[r2SCAN] TlPr₂MnTe₅ [#59] (remark: 4f moments left out): net magnetic moment μ = 0.00 μ_B/atom
[r2SCAN] Zr₂Mn₃Au [#194]: mean atomic volume = 17.6 Å3/atom
[r2SCAN+DMFT at 600 K with a fixed double counting, paramagnetic] KNiCoSe₂ [#21], double counting: fixed, bands: r2scan, kelvin: 600: charge gap of the paramagnetic DMFT solution = 0.0 eV, maximum persistent local magnetic moment along one axis in the paramagnetic state (DMFT) = 1.50 μ_B
[r2SCAN+rVV10] ScNbO₃ [#29]: theoretical band gap = 1.67 eV
[r2SCAN] CaBe₃O₄ (0001) surface [#190]: surface formation energy = 1.00 J/m2
[r2SCAN] ScCo2Pt [Pm] (remark: the magnetic order is undecided): net magnetic moment μ = 0.86 μ_B/atom
[r2SCAN] MnAl₂VS₅ [#10]: theoretical band gap = 0.88 eV
[r2SCAN+U, with Eu³⁺ and U = 5 eV] CsEu₂F₇ [#65], U: 5, valence: 3: r2SCAN+U energy of the highest occupied 4f state = -1.4 eV, bottom of the unoccupied 4f states (r2SCAN+U) = 3.9 eV
[r2SCAN] HfTaN₃ [#54]: theoretical smallest direct gap = 1.07 eV
[r2SCAN] Ti12Mn12N5 [F-43m], (331) surface: surface formation energy = 2.26 J/m2
[r2SCAN] Fe₃PtN [#221]: net magnetic moment μ = 1.75 μ_B/atom; vs observed: saturation moment per atom 1.58 μB (fcc)
[r2SCAN] Y2ScO3N [R3m]: net magnetic moment μ = 0.00 μ_B/atom
[HSE06 with spin-orbit coupling] TiTa3O6 [R-3]: offset of the lowest direct bandgap above the fundamental bandgap (HSE06 hybrid functional with spin–orbit interaction) = 0.10 eV, HSE06 band gap reduction due to spin-orbit coupling = 0.01 eV
[r2SCAN] Y₂Ge [#58] (remark: the magnetic order is undecided): net magnetic moment μ = 0.38 μ_B/atom
[r2SCAN] Mg₃VNiCu [#216]: bulk modulus K = 76 GPa
[r2SCAN] HoNiPb₅ [#25] (remark: 4f moments left out): net magnetic moment μ = 0.00 μ_B/atom
[HSE06] Cs₂Ag₄CdFe₆F₂₆ [#12]: theoretical band gap = 2.41 eV
[r2SCAN] Ti2NbCdC2 [P63/mmc]: bulk modulus K = 152 GPa
[r2SCAN] Hf₂Mn₄Ga₃C₃ [#63]: mean atomic volume = 12.5 Å3/atom
[r2SCAN+rVV10] YCuTeS [P21/c]: bulk modulus K = 73 GPa
[r2SCAN+rVV10] SnSb₃Te [#166]: ρ = 6.42 g cm⁻³, energy relative to competing phases = 18 meV atom⁻¹, cohesive energy = 2.97 eV per atom, N(E_F) = 0.09 per eV per atom
[r2SCAN+rVV10] CdIn₂SnAs₄ [#82]: ΔE_f = -0.26 eV per atom
[PBEsol+DMFT at 600 K with a fixed double counting, paramagnetic] Ti₁₇CrAl₆ [#38], double counting: fixed, bands: pbesol, kelvin: 600: charge gap of the paramagnetic DMFT solution = 0.0 eV, DMFT mass renormalization = 1.70, γ_DMFT per f.u. = 50.5 mJ/(mol K²), long-lived local magnetic moment (DMFT) = 2.08 μ_B, DMFT instantaneous local magnetic moment = 2.92 μ_B
[r2SCAN+rVV10] Si₂CO₆ [#14]: ΔE_f = -2.47 eV per atom
[r2SCAN] SrGa₂Ge₂O₈ [#14]: ρ = 4.33 g cm⁻³, energy relative to competing phases = -13 meV atom⁻¹, cohesive energy = 5.13 eV per atom
[r2SCAN+U] lithium nickel oxide [#15]: ΔE_f = -1.50 eV per atom; vs observed: LiNiO2 (R-3m): formation enthalpy -593.2 kJ/mol, or -1.537 eV/atom (powder, 298 K, high-temperature oxide melt drop solution calorimetry)
[r2SCAN+rVV10] TiWO₅ [#14]: ρ = 6.67 g cm⁻³, energy relative to competing phases = 17 meV atom⁻¹, cohesive energy = 6.70 eV per atom
[r2SCAN+DMFT at 600 K with a fixed double counting] D019 Co₃Pt [#194]: magnetic-ion share of the DMFT DOS at the gap edge where that share is smaller (0 if gapless or if a wide band sets the gap) = 0.00 %
[r2SCAN] Ag₃GaSiO₅ [#2]: net magnetic moment μ = 0.00 μ_B/atom
[r2SCAN+DMFT at 600 K with a fixed double counting, paramagnetic] ScCoNiSn [#216], double counting: fixed, bands: r2scan, kelvin: 600: charge gap of the paramagnetic DMFT solution = 0.0 eV, maximum persistent local magnetic moment along one axis in the paramagnetic state (DMFT) = 0.50 μ_B
[r2SCAN] Mg₃MoN₄ [#5]: ρ = 4.55 g cm⁻³, cohesive energy = 4.63 eV per atom
[r2SCAN] Be₁₅SiB₂C₆ [#115]: ΔE_f = -0.19 eV per atom